Calculations on CrFePtNi (P4mm) with PET-OMat-S (machine-learned potential) yield a volume of 12.6 Å³ per atom.
Calculations on TaNbRu6 (P4/mmm) (-0.75% biaxial strain in the (100) plane) with PET-OMat-S (machine-learned potential) yield a volume of 14.7 Å³ per atom.
Calculations on Lu$_{2}$CH$_{2}$ (I$\bar{4}$m2) with PET-OMat-S (machine-learned potential) yield a volume of 20.0 Å³ per atom.
With PBEsol+D3(BJ), we obtain for Ga$_{6}$P$_{5}$As (Pmm2) ((100) plane strained biaxially by +1.6%) a volume of 20.9 Å³ per atom.
Calculations on Cd$_{2}$SSe (Pm) (uniaxial [100] strain of -0.5%) with PET-MAD-S 1.6 (machine-learned potential) yield a volume of 27.0 Å³ per atom.
With PET-OMat-S (machine-learned potential), we obtain for SnGeSe$_{2}$ (R$\bar{3}$m) a volume of 25.2 Å³ per atom.
Calculations on LiCo$_{3}$O$_{6}$ (C2/m) ((001) plane strained biaxially by +2%) with PET-OMat-S (machine-learned potential) yield a volume of 10.5 Å³ per atom.
With LDA, we obtain for AgAl$_{4}$ (P$\bar{6}$m2) a volume of 15.9 Å³ per atom.
Calculations on ZrHf$_{3}$O$_{8}$ (P2/m) with GGA-PBEsol yield a volume of 12.4 Å³ per atom.
Calculations on Fe$_{6}$GeSi (P4/mmm) ((001) plane strained biaxially by -2%) with SevenNet-0 (machine-learned potential) yield a volume of 11.6 Å³ per atom.
Calculations on Bi2Sb2S3Se3 (R3m) (+1.5% uniaxial strain along [1-100]) with PET-OMat-S+D3(BJ) (machine-learned potential) yield a volume of 26.2 Å³ per atom.
With bond-order (force field), we obtain for Cd$_{3}$SeTe$_{2}$ (I$\bar{4}$m2) a volume of 31.7 Å³ per atom.
In experiments on HfGeO4 (I41/a), the volume is 10.34 Å³/atom (diffraction). Calculations on hafnium germanate (Cmmm) with SevenNet-0 (machine-learned potential) yield a volume of 11.2 Å³ per atom.
In experiments on unstrained VNi2 (Immm), the volume is 11.57 Å³/atom (diffraction). With MEAM (force field), we obtain for MoPt2-type VNi$_{2}$ (uniaxial [100] strain of -1%) (remark: doubtful: it relaxed to a cell whose proportions differ from the given one's by over 8%) a volume of 12.1 Å³ per atom.
Calculations on BaMg$_{2}$PAs (P4mm) with PET-OMAD-S (machine-learned potential) yield a volume of 28.5 Å³ per atom.
With GGA-PBEsol, we obtain for Ba$_{2}$TiSnO$_{6}$ (P4/mmm) ((001) plane strained biaxially by -0.5%) a volume of 13.3 Å³ per atom.
Calculations on Co$_{6}$HfZr$_{2}$Si$_{6}$ (C2/m) ((100) plane strained biaxially by +3%) with SevenNet-l3i5 (machine-learned potential) yield a volume of 13.9 Å³ per atom.
With r²SCAN, we obtain for CeRu4P12 (Im-3, cubic) (at 4 gigapascals) a volume of 15.1 Å³ per atom.
With LDA, we obtain for Ru$_{2}$Rh (C2/c) (uniaxial [001] strain of -2.4%) a volume of 13.0 Å³ per atom.
Calculations on NbMoSe2Te2 (P-6m2) (-2% biaxial strain in the (0001) plane) with optB88-vdW yield a volume of 24.4 Å³ per atom.
Calculations on Sn3Si5 (R3m) (+0.8% biaxial strain in the (0001) plane) with MACE-MPA-0 (machine-learned potential) yield a volume of 25.9 Å³ per atom.
Calculations on ZrNb2MoN4 (P3m1) with PET-OMat-S (machine-learned potential) yield a volume of 11.2 Å³ per atom.
In experiments on Sn (Fd-3m), the volume is 34.19 Å³/atom (diffraction). With PET-OMat-S (machine-learned potential), we obtain for α-tin (Fd$\bar{3}$m) a volume of 36.8 Å³ per atom.
Calculations on KNiF3 (P4/mmm) (at 1.5 GPa) with SevenNet-0 (machine-learned potential) yield a volume of 13.2 Å³ per atom.
With CHGNet 0.3.0 (machine-learned potential), we obtain for ZrTiSi2 (Pmc21) (+1% uniaxial strain along [100]) a volume of 16.6 Å³ per atom.
With SevenNet-0 (machine-learned potential), we obtain for NbSTe (F-43m) a volume of 24.9 Å³ per atom.
Calculations on Sr$_{2}$ZrSnO$_{6}$ (P4/mmm) with SevenNet-l3i5 (machine-learned potential) yield a volume of 14.4 Å³ per atom.
With PET-OMat-S (machine-learned potential), we obtain for HfTaGeO$_{6}$ (Imm2) (at 5 gigapascals) a volume of 10.3 Å³ per atom.
In experiments on CuSn (P63/mmc), the volume is 19.33 Å³/atom (diffraction). Calculations on NiAs-type CuSn (P6$_{3}$/mmc) with GGA-PBE yield a volume of 19.3 Å³ per atom.
Calculations on Ga$_{2}$AlP$_{3}$ (Cmc2$_{1}$) (Cmc21 ordering, 44% unlike pairs) with MACE-MPA-0 (machine-learned potential) yield a volume of 20.9 Å³ per atom.
Calculations on Pb2SeTe (R-3m) with GGA-PBEsol yield a volume of 30.8 Å³ per atom.
Calculations on PrFe6In6 (Immm) with GGA-PBE yield a volume of 17.8 Å³ per atom.